1. RuCoIr2Si8 (P2/m, #10): GGA-PBEsol (remark: doubtful: it includes the strain energy of another functional's geometry) ΔHf -0.47 eV per atom
2. cubic Ag2O (Pn-3m), -1% biaxial strain in the (001) plane: GGA-PBEsol E(ε) − E(0) 0.026 meV atom⁻¹, average in-plane stress (tensile positive) -0.042 GPa
3. 2H-CuInO2 (P63/mmc): GGA-PBEsol lowest Γ-point phonon frequency excluding acoustic modes (imaginary reported as negative) 36.93 cm-1
4. Te (tellurium) (Pm-3m, #221): revPBE+D3(BJ) atomic volume 30.5 Å³ per atom; vs experiment: Te (P3221): volume = 33.77 Å³/atom (diffraction)
5. MnPSe3 (manganese selenophosphate) (C2/m, #12): r²SCAN total magnetic moment per atom 0.00 μB per atom
6. FeCo7 (P4/mmm, #123), shear strain of +2.25% between the [110] and [001] directions: SevenNet-l3i5 (machine-learned potential) E(ε) − E(0) 2.894 meV atom⁻¹, shearing stress 3.761 GPa
7. Zn2PCl (P3m1, #156), -0.75% biaxial strain parallel to (0001): PBE+D3(BJ) a 3.921 angstrom, lattice parameter c 6.535 angstrom, mass per unit volume 3.764 g/cc, mean distance to the closest neighbouring atom 2.328 angstrom, minimum first-shell coordination distance d_min of P 2.248 angstrom, d_max from P to its first coordination shell 2.273 angstrom
8. K2PdC2 (P-3m1, #164), [0001] axis strained uniaxially by -1.2%: GGA-PBE lowest Γ-point phonon frequency excluding acoustic modes (imaginary reported as negative) 53.02 cm-1
9. BaTiO3 (barium metatitanate) (Pm-3m, #221), in the unit cell of SrTiO3: TASK computed VBM–CBM gap 2.73 eV; vs experiment: unstrained BaTiO3 (Pm-3m): band gap = 3.41 eV (thermal gap from high-temperature equilibrium conductivity (above 600 C), conductivity minimum vs PO2)
10. α-quartz silicon(IV) oxide: GGA-PBEsol static dielectric constant κ 4.6; vs experiment: static permittivity = 4.4 (α-quartz)
11. ordered PbS0.5Se0.5 (P4mm, #99): rVV10 atomic volume 29.0 Å³ per atom
12. ZrTaN2 (P-6m2, #187): DFT-LDA ΔHf -1.82 eV per atom
13. MgZnO2 (P3m1): revPBE computed minimum direct energy gap 1.784 eV; vs experiment: MgZnO2 (alloy, P63mc): band gap = 4.5 eV (film)
14. PdAu (R-3m, #166): vdW-DF-cx atomic volume 16.0 Å³ per atom
15. AgPS2 (R-3, #148): GGA-PBE reciprocal of the direction-averaged inverse hole effective mass 2.093 m₀
16. H4MgCdO4, two-dimensional crystal, in-plane strain: +2%, biaxial: GGA-PBEsol E(ε) − E(0) 3.121 meV atom⁻¹, mean normal membrane stress (tension positive) 1.498 N/m